First-principles data

According to r²SCAN, LiAlSi3O8 (P1) has a volume per atom of 14.3 Å³ per atom.

At the GGA-PBE level, Li3(BH4)I2 (Cmc2_1, no. 36) shows a calculated E_g of 4.89 eV.

According to HSE, Cs2IBr (R-3m, no. 166) has a net magnetic moment μ of 0.00 Bohr magnetons per atom.

At the r²SCAN level, SrCuSi (P63/mmc) shows a volume per atom of 22.6 Å³ per atom.

According to r2SCAN+rVV10, stannite-type Cu2HgGeTe4 has a shear modulus of elasticity of 22 GPa and an E-modulus of 59 GPa.

According to GGA-PBE, YNi5 (P6/mmm) has a B_0 of 150 GPa.

According to r2SCAN+rVV10, NaCrTiO4 (P21/m) has a crystallographic density D_x of 3.76 g/cm³, a ΔE vs. competing phases of 34 meV atom⁻¹ and a cohesive energy E_c of 5.79 eV per atom.

According to HSEsol, CsLuCdTe3 (Cmcm, no. 63) has a calculated E_g of 2.11 eV.

According to GGA-PBE, Cs2SrSn4 (Cmcm, no. 63) has a crystallographic density D_x of 3.90 g/cm³, a ΔE vs. competing phases of 103 meV atom⁻¹ and a cohesive energy E_c of 2.55 eV per atom.

At the r²SCAN level, BiSeBr (Pnma, no. 62) shows a r2SCAN electronic dielectric constant of 7.97.

According to r2SCAN+U, LiMnO2 (P2_1/c, no. 14) has a maximum atomic magnetic moment μ_max of 3.37 μ_B, a spontaneous magnetization of 0.00 T and a min(E_non-FM) − E_FM of -19 meV per magnetic atom. In experiments on LiMnO2 (Pmmn), the ordered moment is 3.69 μB (for Mn, at 11 K, by neutron diffraction, on a powder).

At the r2SCAN+rVV10 level, Ra2HgAs2 (Ibam, no. 72) shows a volume per atom of 34.9 Å³ per atom.

At the HSE level, NaSrAs (P-62m, no. 189) shows a calculated E_g of 1.55 eV.

According to r2SCAN+U+rVV10, Mn4PBr5 (C2/m, no. 12) has a net magnetic moment μ of 0.00 Bohr magnetons per atom.

According to GGA-PBE, Sr3Al2P4 (C2/c) has a volume per atom of 25.1 Å³ per atom.

At the r2SCAN+U+rVV10 level, Cs2Mn3Cl8 (C2/m, no. 12) shows a crystallographic density D_x of 3.03 g/cm³ and a ΔE vs. competing phases of 65 meV atom⁻¹.

According to r²SCAN, CuFe2O4 (P1, no. 1) has a maximum atomic magnetic moment μ_max of 3.81 μ_B, a spontaneous magnetization of 0.80 T, a magnitude of the spin polarisation P at the Fermi energy of 92 % and a min(E_non-FM) − E_FM of -150 meV per magnetic atom. In the lab, CuFe2O4 (inverse spinel) shows a saturation magnetisation of 0.17 T.

According to GGA-PBE, Fe2SeI4 (C2) has a maximum atomic magnetic moment μ_max of 3.14 μ_B, a spontaneous magnetization of 0.00 T and a min(E_non-FM) − E_FM of -423 meV per magnetic atom.

At the r2SCAN+U level, Cs4Fe3I5O24 (P2/m) shows a crystallographic density D_x of 5.31 g/cm³, a ΔE vs. competing phases of 55 meV atom⁻¹ and an electronic DOS g(E_F) of 0.06 per eV per atom.

At the r²SCAN level, Ta3Ru2Rh (Pmma, no. 51) shows a crystallographic density D_x of 14.88 g/cm³, a ΔE vs. competing phases of 75 meV atom⁻¹, a cohesive energy E_c of 7.37 eV per atom and an electronic DOS g(E_F) of 0.84 per eV per atom.

At the r2SCAN+rVV10 level, Be2AlCN (R3m, no. 160) shows an enthalpy of formation of -0.70 eV per atom.

At the r²SCAN level, Hf3Ta2O11 (P-1, no. 2) shows a volume per atom of 11.3 Å³ per atom.

According to HSE06+D3, Sr3PbI4F4 (P4mm) has a volume per atom of 25.2 Å³ per atom.

According to r2SCAN+rVV10, AlPO4 (Fddd, no. 70) has an enthalpy of formation of -2.84 eV per atom. In the lab, AlPO4 (P3221) shows a formation enthalpy of -1734 kJ/mol (298.15 K, HF solution calorimetry of Juza et al.).